Ge4TaV (space group Pmc21), ε_[001] = +1%, uniaxial | r2SCAN | calculated band gap 0.0 eV
As4Ba8H2O (space group I4/mmm) | PBE+D3(BJ) | calculated smallest direct gap 0.562 eV
Sr2TiSnO6 (space group I4/m), at 6 GPa | SevenNet-0 (machine-learned potential) | volume 13 Å³ per atom
GeS2, 2D form | SCAN | electron affinity 4.1 eV
Li3O4Sb (space group Pmn21), in the Li3AsO4 lattice | PBEsol | mean distance to the nearest neighbour 1.878 Å | mean distance from the Sb site to its 4 nearest neighbours 1.884 Å
In6SSe5, 2D form | HSE06 | calculated band gap 2.4 eV
AlGa3N2P2 (space group Cmm2), (001)-plane biaxial strain: +1.2% | PBE | volume 16 Å³ per atom
InGaAs2 (space group P3m1), +0.8% biaxial strain in the (0001) plane | MACE-MPA-0 (machine-learned potential) | volume 27 Å³ per atom
Hf3Nb4C3N4 (space group Cm), +1% uniaxial strain along [010], other dimensions held | r2SCAN | density of states within about 0.4 eV of the Fermi level 0.316 states/eV per atom | energy relative to the unstrained cell 1.730 meV/atom | uniaxial stress, positive in tension 5.065 GPa
Au4V (space group I4/m), +2.4% (110) biaxial strain, out-of-plane dimension fixed | PBE | density of states within about 0.2 eV of the Fermi level 0.973 states/eV per atom | spin polarisation near the Fermi level 63.80 % | largest spin moment on one atom 2.032 μB | mean in-plane stress, positive in tension 6.082 GPa [observed: unstrained Au4V (I4/m): ordered moment 1 μB (for V, pulsed-field magnetization)]
H2MgMoO5 (space group P-1), ε_[001] = +2%, uniaxial | PBE | volume 12 Å³ per atom [observed: unstrained H2MgMoO5 (P-1): volume 11.79 Å³/atom (diffraction)]
Re2FeCu (space group Pmm2), -3.6% uniaxial strain along [001] | vdW-DF-cx | density of states within about 0.2 eV of the Fermi level 0.813 states/eV per atom | mean Fermi velocity 3.543 10⁵ m/s | spin polarisation near the Fermi level -3.85 % | largest spin moment on one atom 1.527 μB
AlCu2InO4 (space group P-3m1), under 3 GPa | PBE | change in volume -2.213 %
C2N2Nb3Ta (space group Pm) | LAK | calculated band gap 0.0 eV
C40 Si2Ta, ε_[1-100] = -3%, uniaxial | r2SCAN | density of states within about 0.2 eV of the Fermi level 0.345 states/eV per atom | energy relative to the unstrained cell 16.25 meV/atom | uniaxial stress, positive in tension -12.26 GPa
CaMg2Sb2 (space group P-3m1) | r2SCAN+D4 | mean electron effective mass 0.31 electron masses
AgAl3 (space group Cmmm), in the CuAl3 lattice | AM05 (remark: doubtful) | mean Fermi velocity 9.961 10⁵ m/s
In3Mg (space group P4/mmm), Cmmm symmetry prior to relaxation | SevenNet-l3i5 (machine-learned potential) | volume 26 Å³ per atom
Ge4S2SeTe (space group Pm) | rev-vdW-DF2 (remark: doubtful: the gap is so narrow that the bands may be inverted) | hole mass (harmonic mean over directions) 0.213 m_e
Cd8S7Se (space group P3m1) | PBEsol | density 4.990 g/cm³ | mean distance to the nearest neighbour 2.525 Å | lattice constant a 4.136 Å | lattice constant c 27.02 Å | mean distance from the Cd site to its 4 nearest neighbours 2.533 Å
CrF2 (space group P42/mnm) | PBE (remark: not the ground state) | volume 13 Å³ per atom [observed: CrF2 (P21/c): volume 12.96 Å³/atom (diffraction)]
CNNb2 (space group Pmm2), (100)-plane biaxial strain: +1% | PBE | longest distance from N to its first shell of neighbours 2.280 Å | strain normal to the (100) plane -0.303 %
As3In4P (space group R3m) | PET-OMAD-S (machine-learned potential) | formation energy -0.2 eV per atom
Al4PAs3 (space group Pm) | GFN1-xTB (tight binding) (remark: without LO-TO splitting) | highest zone-center phonon frequency 398 cm⁻¹